Computed values

r2SCAN meta-GGA gives Mn2C (I41/amd) an enthalpy of formation of 0.00 eV per atom. DFT (PBE) gives Nb6InSn (F4132) an atomic volume of 18.9 Å^3/atom. r²SCAN+rVV10 predicts that CuCdCl4·4H2O (P-1) has an atomic volume of 12.3 Å^3/atom. As measured, it has a volume of 12.84 Å³/atom (299 K, diffraction). r2SCAN meta-GGA predicts that SbNH3Cl7 (P1) has an enthalpy of formation of -0.64 eV per atom. r2SCAN meta-GGA predicts that Y2Pt3Al (Immm) has an enthalpy of formation of -1.25 eV per atom. DFT (PBE) predicts that TiFeH6 (R-3) has a magnetic moment of 0.00 μ_B/atom. r2SCAN meta-GGA gives La2Si2Te (P-6m2) a magnetic moment of 0.00 μ_B/atom. HSE06 hybrid DFT predicts that anhydrous magnesium oxalate (P21/c) has an enthalpy of formation of -1.70 eV per atom. Measurements on MgC2O4 (phase not stated) find a formation enthalpy of -1269 kJ/mol (298 K). r2SCAN meta-GGA predicts that LaYOs4Si4 (P4/nmm) has a density ρ of 10.55 g/cm3, an energy relative to the most stable decomposition products of 3 meV per atom, a cohesive energy of the solid of 6.69 eV per atom and an electronic density of states at the Fermi level N(EF) of 0.50 per eV per atom. r2SCAN meta-GGA gives TiBi2 (Fddd) a rigidity modulus of 39 GPa and an elastic modulus of 100 GPa. r2SCAN meta-GGA predicts that CuFeF4 (I4/mcm) (remark: the magnetic order is undecided) has a magnetic moment of 0.13 μ_B/atom. r²SCAN+U gives KCrTi2O6 (C2/m) a theoretical E_gap of 1.65 eV. DFT (PBE) predicts that KLiSiF6 (F-43m) has a theoretical E_gap of 7.58 eV. r2SCAN meta-GGA gives CaBeC (Pnma) a theoretical E_gap of 1.15 eV. DFT (PBE) predicts that La2CCl (R-3m) has an enthalpy of formation of -1.04 eV per atom. DFT (PBE) predicts that TmMg3 (P63/mmc) has an enthalpy of formation of -0.04 eV per atom.